Simulation summary

Formula  Symmetry  Case  Functional  Cell volume per atom [A^3/atom]  observed
CdPbS$_2$  #123  under 6 GPa pressure  PET-MAD-S 1.6 (machine-learned potential)  21.8  -
TiTaRuAl  P4mm  -  PET-OMat-S (machine-learned potential)  16.0  -
cobalt disilicide  #139  under 4 GPa pressure  GFN1-xTB (tight binding)  12.6  CoSi2 (Fm-3m) at ambient pressure: volume 12.87 Å³/atom (diffraction)
Zn$_4$SeS$_3$  #215  -  r2SCAN+D4  20.1  -
CaAl2SnO6  R32  -  CHGNet 0.3.0+D3(BJ) (machine-learned potential)  10.1  -
Ta$_2$HfSi$_6$  #21  -  DFT-PBE  15.2  -
InNbS$_2$Se$_2$  #6  uniaxial [001] strain of +1.5%  PBE+D3(BJ)  23.3  -
TaOTe  #65  -  DFT (r2SCAN)  18.5  -